Computed values

formula  space group  system  theory  remark  result  lab value
monoclinic SbNS$_{2}$F$_{6}$  C2/m  -  HSE06+D3  doubtful: two programs disagree under rev-vdW-DF2  b-axis length 6.791 Å; shortest N–neighbor distance in the first coordination shell 1.474 Å; first-shell N bond distance (max.) 1.474 Å  a = 9.74, b = 6.644, c = 5.334 Å (single crystal, 183.2 K, single-crystal X-ray diffraction, on the paper's own axes)
PtS2F2  C2/m  -  r²SCAN+rVV10  -  b-axis length 3.135 Å; crystal density 5.284 g cm⁻³; avg. NN distance r$_{NN}$ 1.966 Å; β (conventional cell) 108.2 °; shortest Pt–neighbor distance in the first coordination shell 2.023 Å; first-shell Pt bond distance (max.) 2.023 Å  -
monoclinic C$_{3}$H$_{5}$N$_{3}$O$_{4}$  Cc  at 1.5 GPa  r²SCAN+D3(BJ)  -  b-axis length 17.03 Å; lattice parameter c 8.909 Å; crystal density 1.912 g cm⁻³; avg. NN distance r$_{NN}$ 1.124 Å; shortest H–neighbor distance in the first coordination shell 1.021 Å; first-shell H bond distance (max.) 1.074 Å  C3H5N3O4 (Cc): a = 3.622, b = 17.385, c = 9.026 Å (single crystal, 173 K, single-crystal X-ray diffraction, on the paper's own axes)
monoclinic C$_{2}$H$_{9}$N$_{4}$O$_{4}$As  Cc  at 0.5 GPa  r²SCAN+D3(BJ)  doubtful: two programs disagree under rVV10  b-axis length 6.621 Å; lattice parameter c 16.19 Å; volumetric strain -2.795 %  -
monoclinic ZnV$_{2}$O$_{6}$  C2  uniaxial [100] strain of -3%  DFT-PBEsol  -  b-axis length 3.533 Å; crystal density 3.957 g cm⁻³; avg. NN distance r$_{NN}$ 1.735 Å; average transverse strain -1.685 %  unstrained ZnV2O6 (C2): density 4.38 g/cm³ (single crystal, X-ray density)
orthorhombic V$_{2}$MoO$_{8}$  Cmm2  uniaxial [100] strain of +1.5%  DFT-r2SCAN  doubtful  b-axis length 19.13 Å; lattice parameter c 4.042 Å; shortest Mo–neighbor distance in the first coordination shell 1.704 Å  V2MoO8 (Cmm2): a = 3.62, b = 19.4, c = 4.13 Å (diffraction, on the paper's own axes)
orthorhombic FeB  Cmcm  uniaxial [010] strain of +1.5%  DFT-PBEsol  -  b-axis length 7.507 Å; lattice parameter c 2.935 Å; crystal density 7.098 g cm⁻³; avg. NN distance r$_{NN}$ 1.960 Å; shortest B–neighbor distance in the first coordination shell 1.815 Å; first-shell B bond distance (max.) 1.815 Å  FeB (Cmcm): a = 2.951, b = 7.564, c = 2.953 Å (powder, X-ray diffraction, on the paper's own axes); unstrained FeB (Pnma): density 6.75 g/cm³
orthorhombic C$_{4}$H$_{6}$O$_{2}$  Fdd2  -  r²SCAN+D3(BJ)  -  b-axis length 27.03 Å; crystal density 1.323 g cm⁻³; avg. NN distance r$_{NN}$ 1.079 Å  -
V2O5  P-1  -  rVV10  -  b-axis length 6.621 Å; crystal density 3.274 g cm⁻³; avg. NN distance r$_{NN}$ 1.686 Å  V2O5 (Pmmn): density 3.357 g/cm³